{"formula": "K₅DyO₄(101) slab", "sg": "Pmmn, orthorhombic", "xc": "HSE06, as a correction to r²SCAN", "remark": "4f levels left out", "ionisation energy by HSE06 at the most stable face [eV]": 3.45, "electron affinity by HSE06 [eV]": 0.00}
{"formula": "InAs₃O₉(11-2) slab", "sg": "Cc, monoclinic", "xc": "r2SCAN meta-GGA", "surface energy [J/m²]": 0.81}
{"formula": "MnSiTe₃", "sg": "P-31m, trigonal", "xc": "r2SCAN meta-GGA", "energy above competing phases [meV/atom]": 7, "states at Fermi level [per eV per atom]": 0.45}
{"formula": "Nd3AsSe3", "sg": "I4132", "xc": "r²SCAN+rVV10", "energy of formation [eV per atom]": -2.04}
{"formula": "Be2GeSiAs4", "sg": "Pc", "xc": "r²SCAN+rVV10", "density [g/cm³]": 4.53, "cohesive energy [eV/atom]": 3.87}
{"formula": "La₅Si₄", "sg": "P6/mmm, hexagonal", "case": "compare: mixture", "xc": "PBEsol against the same mixture relaxed again", "energy in PBEsol above the mixture of its competing phases [meV per atom]": -24}
{"formula": "hexagonal ZnTiO₃", "xc": "r²SCAN+U", "net moment [μB per atom]": 0.00}
{"formula": "NiSc₆S₅(10-1) slab", "sg": "C2/m, monoclinic", "xc": "r2SCAN meta-GGA", "adsorption energy of whole NH3 in r2SCAN [eV]": -0.98}
{"formula": "HgTe", "sg": "Pnma, orthorhombic", "xc": "r²SCAN+rVV10", "energy of formation [eV per atom]": -0.09, "expt.": "HgTe (F-43m): formation enthalpy = -7.6 kcal/mol (298 K)"}
{"formula": "Hf₅Ge₄", "sg": "P4₁2₁2, tetragonal", "xc": "r2SCAN meta-GGA", "bulk modulus [GPa]": 141}
{"formula": "AgGaP₂S₆", "sg": "P-31c, trigonal", "xc": "r²SCAN+rVV10", "barrier to sliding [meV/Å²]": 1.28}
{"formula": "Li₂Sn₂Te₃", "sg": "P-3m1, trigonal", "xc": "r2SCAN meta-GGA", "theoretical band gap [eV]": 0.89}
{"formula": "TmP", "sg": "Fm-3m", "xc": "r2SCAN meta-GGA", "density [g/cm³]": 7.66, "energy above competing phases [meV/atom]": -282, "states at Fermi level [per eV per atom]": 0.08, "expt.": "density = 7.669 g/cm³ (X-ray)"}
{"formula": "Mo2O3", "sg": "R-3c", "xc": "r²SCAN+U", "energy of formation [eV per atom]": -1.93}
{"formula": "ZrTe", "sg": "R-3m, rhombohedral", "xc": "r2SCAN meta-GGA", "energy of formation [eV per atom]": -0.56}
{"formula": "AlIrV2O8", "sg": "C2/m", "case": "(11-2) surface, on: cation", "xc": "r²SCAN+U", "adsorption energy of H2O on a metal or metalloid ion [eV]": -1.46, "adsorption energy of NH3 on a metal or metalloid ion [eV]": -2.41, "adsorption energy of H2O on a metal or metalloid ion less that of NH3 [eV]": 0.95}
{"formula": "Mn₁₃Ge₂I₂₄", "sg": "P1, triclinic", "xc": "r²SCAN+U+rVV10", "theoretical band gap [eV]": 1.82}
{"formula": "SrSn₂Bi", "sg": "R-3m, rhombohedral", "xc": "r²SCAN+rVV10", "density [g/cm³]": 7.31, "energy above competing phases [meV/atom]": 50, "cohesive energy [eV/atom]": 3.29, "states at Fermi level [per eV per atom]": 0.41}
{"formula": "YAl₃O₆", "sg": "C2/c, monoclinic", "xc": "r2SCAN meta-GGA", "density [g/cm³]": 4.14, "energy above competing phases [meV/atom]": 42, "cohesive energy [eV/atom]": 6.64}
{"formula": "Y₃NTe₃", "sg": "Pnma, orthorhombic", "xc": "r²SCAN+rVV10", "volume [Å³ per atom]": 27.4}
{"formula": "α-Zn₃V₂O₈", "xc": "HSE06 hybrid DFT", "theoretical least direct gap [eV]": 4.40, "expt.": "band gap = 2.96 eV (powder, UV-vis absorption edge with integrating sphere)"}
{"formula": "ErPdGa₂(041) slab", "sg": "Cmcm, orthorhombic", "xc": "r2SCAN meta-GGA", "surface energy [J/m²]": 1.40}
{"formula": "Pd₄B", "sg": "C2/c, monoclinic", "xc": "r2SCAN meta-GGA", "volume [Å³ per atom]": 13.6}
{"formula": "Sc4ZrN4", "sg": "R-3m", "case": "(10-17) surface", "xc": "r2SCAN meta-GGA", "surface energy [J/m²]": 1.54}
{"formula": "AuZn₁₆Sn₈Si₈P₃₁", "sg": "P1, triclinic", "xc": "r2SCAN meta-GGA", "density [g/cm³]": 4.21, "energy above competing phases [meV/atom]": 33, "cohesive energy [eV/atom]": 3.36}
{"formula": "Pd₃SiTe₅", "sg": "P31m, trigonal", "xc": "r2SCAN meta-GGA", "net moment [μB per atom]": 0.00}
{"formula": "CaGa₄O₇(100) slab", "sg": "C2/c, monoclinic", "xc": "r2SCAN meta-GGA", "adsorption energy of whole H2 in r2SCAN [eV]": -0.12}
{"formula": "ScAlHf2N2", "sg": "P63/mmc", "case": "(10-12) surface", "xc": "r2SCAN meta-GGA", "work function [eV]": 3.60}
{"formula": "Ba₄Zr₃TiO₁₂", "sg": "I4mm, tetragonal", "case": "neutral Ti vacancy", "xc": "r2SCAN meta-GGA", "change of the net moment by a vacancy [μB]": 0.00}
{"formula": "MgZnO₂", "sg": "Pna2₁, orthorhombic", "xc": "r2SCAN meta-GGA", "energy of formation [eV per atom]": -2.27}
{"formula": "Ti₄Pt₁₅Bi", "sg": "R-3m, rhombohedral", "xc": "r2SCAN meta-GGA", "volume [Å³ per atom]": 15.9}
{"formula": "Mg₄HgS₅", "sg": "R3m, rhombohedral", "xc": "r2SCAN meta-GGA", "remark": "no self-trapped carrier was found", "hole self-trapping energy [eV]": 0.00}